Simulation summary

Ca$_6$As$_2$PS (No. 14) was studied in r2SCAN+rVV10, where its occupation n_4s per As atom equals 1.8, its occupied As 4s band center relative to the Fermi level equals -10.71 eV, its occupation n_4p per As atom equals 4.9, its occupied As 4p band center relative to the Fermi level equals -2.56 eV, its occupation n_3p per P atom equals 5.0 and its occupied P 3p band center relative to the Fermi level equals -2.68 eV.
Ba$_2$Mg$_7$H$_{18}$ (No. 2) was studied in hybrid DFT (HSE06), where its theoretical band gap E$_g$ equals 4.89 eV.
YCu$_4$Si$_2$ (No. 65) was studied in DFT (r2SCAN), where its average Bader volume of Y equals 14.8 Å^3, its average Bader volume of Cu equals 13.3 Å^3 and its average Bader volume of Si equals 16.6 Å^3.
PdSc$_6$Se$_3$S$_2$ (No. 12) was studied in DFT (r2SCAN), where its formation energy equals -1.73 eV atom⁻¹.
C4H7KO6 (Cc) was studied in r2SCAN+rVV10, where its average Bader volume of K equals 19.1 Å^3, its average Bader volume of H equals 3.4 Å^3, its average Bader volume of C equals 6.1 Å^3 and its average Bader volume of O equals 16.7 Å^3.
Cu5Au4Al (P-1) was studied in DFT (r2SCAN) (remark: metallic, and in good metals electrons carry most of the heat), where its Pugh ratio (K/G) equals 4.34, its longitudinal sound velocity equals 3.91 km/s, its sound velocity v$_T$ (shear mode) equals 1.64 km/s, its average sound velocity equals 1.86 km/s, its T$_D$ equals 228 K and its κ$_{min}$ equals 0.68 W/m-K.
Rb3(B12H12)At (R-3m) was studied in DFT (r2SCAN), where its average Bader volume of Rb equals 29.3 Å^3, its average Bader volume of B equals 6.8 Å^3, its average Bader volume of H equals 11.6 Å^3 and its average Bader volume of At equals 55.7 Å^3.
Na$_3$Gd(CO$_3$)$_3$ (No. 40) was studied in r2SCAN shifted to the HSE06 gap, where its direct optical absorption onset E$_{onset}$ at 1 μm⁻¹ equals 6.87 eV, its theoretical absorption threshold measured from the band-gap energy equals 0.11 eV, its direct optical absorption onset E$_{onset}$ at 10 μm⁻¹ equals 8.29 eV, its α at 589 nm (direct transitions only) equals 0.00 per μm and its limiting efficiency of a 0.5-micrometre-thick solar cell based on the direct absorption spectrum equals 0.0 %.
Sc$_5$Mg$_2$Pd$_2$Ga (No. 127) was studied in DFT (r2SCAN), where its ħω_p equals 2.63 eV, its root-mean-square Fermi velocity equals 2.67 ×10⁵ m/s, its bulk resistivity × electron mean free path equals 21.5 ×10⁻¹⁶ Ω m², its minimum plasma energy ħω_p equals 2.14 eV, its ħω_p (max) equals 3.41 eV and its figure of merit ρλ along the optimal transport axis equals 15.3 ×10⁻¹⁶ Ω m².
Within r2SCAN+rVV10, BeSc$_6$Br$_{10}$ (No. 2) is found to have a m$_h$* (16° from b) of 2.6 m0, a hole effective mass at 10° from the normal to the bc plane of 3.1 m0 and a hole effective mass m$_h$* at 8° from [001] of 6.0 m0.
Within DFT (r2SCAN), Cs$_2$H$_2$As$_2$O$_7$ (No. 15) is found to have an occupation n_4p per As atom of 1.3, an occupied As 4p band center relative to the valence band maximum of -4.24 eV, an occupation n_2p per O atom of 5.0 and an occupied O 2p band center relative to the valence band maximum of -2.03 eV.
Within hybrid DFT (HSE06), Rb$_3$AuSe$_2$ (No. 167) is found to have a theoretical band gap E$_g$ of 2.98 eV.
Au$_4$SnSb (No. 1) was studied in DFT (r2SCAN), where its average Bader volume of Au equals 22.8 Å^3, its average Bader volume of Sn equals 20.4 Å^3 and its average Bader volume of Sb equals 22.5 Å^3.
Ba$_2$AgTaO$_6$ (No. 225) was studied in DFT (r2SCAN), where its mean Bader effective charge Q$_B$ of Ag equals 1.25 e, its mean Bader effective charge Q$_B$ of Ba equals 1.61 e, its mean Bader effective charge Q$_B$ of Ta equals 2.92 e and its mean Bader effective charge Q$_B$ of O equals -1.23 e.
CuGeSbO$_5$ (No. 15) was studied in DFT (r2SCAN), where its occupation n_5s per Sb atom equals 0.7, its occupied Sb 5s band center relative to the valence band maximum equals -11.16 eV, its occupation n_5p per Sb atom equals 1.1, its occupied Sb 5p band center relative to the valence band maximum equals -7.85 eV, its occupation n_2p per O atom equals 5.0 and its occupied O 2p band center relative to the valence band maximum equals -5.53 eV.
Pr3Si6N11 (P4bm) was studied in DFT (r2SCAN), where its mean Bader effective charge Q$_B$ of Pr equals 2.06 e, its mean Bader effective charge Q$_B$ of Si equals 3.18 e and its mean Bader effective charge Q$_B$ of N equals -2.30 e.
LaY$_5$Ag$_4$ (No. 123) was studied in DFT (r2SCAN), where its shear elastic modulus equals 26.8 GPa, its Young's modulus equals 69.2 GPa, its ν equals 0.29, its calculated density equals 6.43 g/cm^3, its B equals 54.4 GPa and its elastic anisotropy index Aᵁ equals 0.16.
Within DFT (r2SCAN), Pb2Cu3B4O11 (P2/c) is found to have a formation energy of -1.80 eV atom⁻¹.
Within DFT (r2SCAN), V$_2$PdGa (No. 123) is found to have a mean ε2 over 800–2500 nm (interband only, no Drude term) of 29.
In experiments on K4P4O8N4H4·4H2O (P21/c), the volume is 11.87 Å³/atom (diffraction). K$_4$P$_4$O$_8$N$_4$H$_4$·4H$_2$O (No. 14) was studied in DFT (r2SCAN), where its cell volume per atom equals 11.7 Å^3/atom.
Hf$_2$Zr$_3$Rh (No. 65) was studied in DFT (r2SCAN), where its distance between the nearest hafnium and rhodium atoms equals 2.71 Å, its distance between the nearest zirconium and rhodium atoms equals 3.00 Å and its distance between the nearest hafnium and zirconium atoms equals 3.06 Å.
CdB$_3$O$_3$(OH)$_5$·H$_2$O (No. 2) was studied in r2SCAN with spin–orbit coupling, where its VB spin splitting equals 0.00 meV, its valence-band spin-splitting constant equals 0.00 eV Å, its SOC-induced conduction-band spin splitting equals 0.00 meV and its CB spin-splitting coefficient α equals 0.00 eV Å.
PbMg$_3$(CO$_3$)$_4$ (No. 155) was studied in DFT (r2SCAN), where its electron mass m* in the basal (ab) plane equals 2.8 m0 and its electron effective mass along the c axis equals 4.9 m0.
Within DFT (r2SCAN), Y$_3$Mg$_3$CuAgGa (No. 174) is found to have an Y 4d projected DOS at the Fermi level (states/eV per Y atom) of 1.25, a Cu 3d projected DOS at the Fermi level (states/eV per Cu atom) of 0.081, an Ag 4d projected DOS at the Fermi level (states/eV per Ag atom) of 0.051, a Ga 4s projected DOS at the Fermi level (states/eV per Ga atom) of 0.036 and a Ga 4p projected DOS at the Fermi level (states/eV per Ga atom) of 0.38.
YbTcIrSi$_2$ (No. 119) was studied in DFT (r2SCAN), where its formation energy equals -0.88 eV atom⁻¹.
MgMn$_2$S$_4$ (No. 10) was studied in DFT (r2SCAN), where its ∂E$_g$/∂p equals -25.2 meV/GPa, its theoretical hydrostatic deformation potential of the gap (dE_g/dlnV) equals 1.00 eV, its theoretical volume deformation potential of the minimum direct band gap equals 0.78 eV, its slope of ln(magnetic moment) vs. ln(volume) equals 0.24 and its B equals 39.5 GPa.
Within DFT (r2SCAN), CoRh$_4$Zn$_2$Ge (No. 123) is found to have a CIELAB lightness L* of 79, an a* (CIELAB colour) of 1, a b* (CIELAB color) of 1 and a chroma in the CIE L*a*b* colour space of 2.
Within r2SCAN+rVV10, CrSnSe$_4$ (No. 12) is found to have a C46 of -6.2 GPa.
Li$_5$Si$_2$As$_4$ (No. 12) was studied in DFT (r2SCAN), where its bare Drude plasma energy equals 2.91 eV, its minimum Drude plasma frequency over polarization directions equals 0.15 eV, its lowest plasmon excitation energy equals 1.65 eV, its onset of interband transitions equals 0.77 eV, its width of the transparency window above the plasmon equals 0.10 eV and its solar absorptance of an opaque sample equals 65 %.
hexagonal Rb$_3$Bi was studied in r2SCAN+rVV10, where its electron effective mass for density of states calculations equals 0.11 m0, its conduction-band effective DOS at 300 K equals 8.6e+17 cm⁻³, its ΔE to next CB equals 2.01 eV, its effective hole mass equals 2.5 m0, its m$_h$* (DOS) equals 6.8 m0 and its hole effective density of states (Nv) at 300 K equals 4.5e+20 cm⁻³.
Within DFT (r2SCAN), HfNbCu (No. 129) is found to have a ħω_p of 5.33 eV, a root-mean-square Fermi velocity of 4.96 ×10⁵ m/s, a bulk resistivity × electron mean free path of 8.87 ×10⁻¹⁶ Ω m², a minimum plasma energy ħω_p of 3.59 eV, a ħω_p (max) of 6.02 eV and a figure of merit ρλ along the optimal transport axis of 6.96 ×10⁻¹⁶ Ω m².
La2HfPt4Si3 (P-4m2) was studied in DFT (r2SCAN), where its formation energy equals -1.15 eV atom⁻¹.